{"formula": "Al₂Mg₄CaLi₂N₆", "sg": "P1̄", "xc": "an estimate of Ce³⁺'s light (PBEsol ΔSCF and a learned potential's force constants, scaled to measurement)", "predicted energy of the 5d–4f luminescence of Ce³⁺ [eV]": 1.78}
{"formula": "SrCa3Lu8O16", "sg": "Pmn21", "xc": "an estimate of Ce³⁺'s light (r²SCAN+U ΔSCF and a learned potential's force constants, scaled to measurement)", "predicted energy of the 5d–4f luminescence of Ce³⁺ [eV]": 2.61}
{"formula": "AlLaSrBaO₅", "sg": "Fmmm", "xc": "an estimate of Ce³⁺'s light (PBEsol ΔSCF and a learned potential's force constants, scaled to measurement)", "predicted energy of the 5d–4f luminescence of Ce³⁺ [eV]": 2.40}
{"formula": "YNaSiO₄", "sg": "Pnma", "xc": "an estimate of Ce³⁺'s light (PBEsol ΔSCF and a learned potential's force constants, scaled to measurement)", "predicted energy of the 5d–4f luminescence of Ce³⁺ [eV]": 3.21}